1. Cu3PO4 (space group P-43m): DFT-HSE06 (remark: doubtful) calculated energy gap 1.20 eV
2. NaCN (space group Cc): DFT (LDA) calculated energy gap 4.88 eV
3. TaMoPt2 (space group Cmmm): optB88-vdW calculated energy gap 0.00 eV
4. Lu2Sc2InN5 (lutetium scandium indium nitride) (space group R3m): DFT-r2SCAN calculated energy gap 0.78 eV
5. TaNbAsP3 (space group P1): DFT-HSE06 calculated energy gap 0.00 eV
6. Ti2NbMo3N6 (titanium niobium molybdenum nitride) (space group R3): DFT-HSE06 calculated energy gap 0.00 eV
7. CsBe4As3 (cesium beryllium arsenide) (space group P4/mmm): SCAN+rVV10 calculated energy gap 0.81 eV
8. chalcopyrite AgGaS2, (110) biaxial strain, ε = -3%: DD-r2SCANH calculated energy gap 2.70 eV; vs experiment: unstrained AgGaS2 (chalcopyrite, I-42d): band gap = 2.68 eV
9. Mo2RhAl (space group Pmmm): GAM calculated energy gap 0.00 eV
10. Zr-Ag-Al-In compound Zr6Ag3Al2In (space group Cmmm): DFT-HSE06 calculated energy gap 0.00 eV
11. wurtzite-derived Zn2PN3, (010) biaxial strain, ε = +1%: SCAN+rVV10 calculated energy gap 2.95 eV; vs experiment: Zn2PN3 (Cmc21): optical gap = 3.7 eV (at an unstated temperature, by diffuse reflectance spectroscopy, on a powder)
12. BeCd2ZnS4 (space group R3m): DFT-HSE06 calculated energy gap 2.60 eV